DFT results

CdTiBrCl<sub>5</sub>, 2D form by GGA-PBE (remark: doubtful: the cell and its end members may not have kept one structure) -> enthalpy of mixing from the two-dimensional end members CdTiCl<sub>6</sub> and CdTiBr<sub>6</sub> of the same structure type -1.339 meV per atom
α-Cr by r2SCAN meta-GGA -> volume per atom 11.2 Å^3/atom; vs observed: volume 11.99 Å³/atom (diffraction)
Ga<sub>3</sub>PAsSb in Imm2, #44, Pb<sub>Ga</sub> defect (next to 2 P and 2 Sb), 6.67% Pb by GGA-PBEsol (remark: doubtful) -> total magnetization of the cell 0.210 μB, maximum atom-resolved spin moment 0.021 μB
SnPtSSe<sub>3</sub> in P3m1, #156, neutral V<sub>Pt</sub> defect, 24-atom cell by PBE+D3(BJ) (remark: doubtful) -> D(E) averaged from about 0.4 eV below to about 0.4 eV above E<sub>F</sub> 0.306 states/eV per atom